First-principles data

Compound  Symmetry  Case  measured  Method  Volume [Å³/atom]
Cr  Im-3m  -  volume 11.99 Å³/atom (diffraction)  r2SCAN  11.2
PbIn$_2$ZrO$_6$  R32, no. 155  at a pressure of 1.5 GPa  -  PET-OMat-S (machine-learned potential)  13.9
Ag$_2$PdSnO$_4$  I-4m2, no. 119  -  -  AM05  12.8
Al$_2$Ga$_2$N$_3$As  Cm, no. 8  -  -  PBE  13.8
AgInOS  P3m1, no. 156  -  -  PBE  20.3
CaCdNi$_4$O$_8$  F-43m, no. 216  -  -  LDA  10.5
ordered In$_{0.5}$Al$_{0.5}$N  P3m1, no. 156  under biaxial strain of -1% in the (10-10) plane  -  PBEsol  12.7
ordered Cd$_{0.2}$Hg$_{0.8}$Te  I-4m2, no. 119  -  -  PBEsol  35.3